How well do first-principles methods describe Mo5SiB2 T2 phase?

C66: experiment: 143 GPa (single crystal) | calculated: r2SCAN 148 GPa
Band gap: experiment: 0 eV (a metal, no gap) | calculated: PBE 0.00 eV; LAK 0.00 eV; vdW-DF2 0.00 eV; LDA 0.00 eV; WC 0.00 eV; r2SCAN 0.00 eV; PBEsol 0.00 eV; revPBE 0.00 eV; r2SCAN+rVV10 0.00 eV; r2SCAN+SOC 0.00 eV; TPSS 0.00 eV; revTPSS 0.00 eV; AM05 0.00 eV; vdW-DF 0.00 eV
Density: experiment: 8.8 g/cm³ (T2, tetragonal D8); 8.81 g/cm³ (T2) | calculated: r2SCAN 8.74 g/cm³; r2SCAN+rVV10 8.79 g/cm³; PBEsol 8.854 g/cm³; PBE 8.65 g/cm³